1. Zr3IrNi2Zn3 (P-62m, hexagonal): PBEsol elastic constant C44 71.27 GPa, Hill-averaged Poisson ratio 0.346, polycrystalline P-wave velocity 4.919 km s⁻¹, vt (polycrystal) 2.390 km s⁻¹, Debye characteristic temperature from elastic data 320.4 K
2. HfCuSn (P63mc), +2% uniaxial strain along [1-100]: r²SCAN a-axis lattice constant 4.505 angstrom, length of lattice vector c 6.399 angstrom, density ρ 10.80 g/cm³, nearest-neighbor distance averaged over all atoms 2.682 angstrom, shortest bond length from Sn to its first coordination sphere 2.612 angstrom, maximum distance from Sn to its first-shell neighbors 3.089 angstrom; vs experiment: unstrained HfCuSn (P63mc): a = 4.437, c = 6.387 Å (polycrystal, powder X-ray diffraction)
3. Cs3NaMoWO8 (P3m1, trigonal), biaxially strained by +0.5% in the (0001) plane: PBEsol total energy per atom referenced to zero strain 0.191 meV per atom, mean in-plane stress σ∥ (positive = tensile) 0.302 GPa
4. B5N4Sb (Imm2): PBEsol lowest optical-branch frequency at the BZ center (negative for an imaginary mode) -542.2 1/cm